Computed values

With PBE, we obtain for Mo1 N2 Ti1 (P-6m2) (+2.4% uniaxial strain along [1-100]) a theoretical energy band gap of 0.00 eV.

As measured, CuH (P63mc) has a volume of 8.36 Å³/atom (diffraction). Calculations on wurtzite copper hydride with SevenNet-0 (machine-learned potential) yield a mean atomic volume of 8.0 Å³/atom.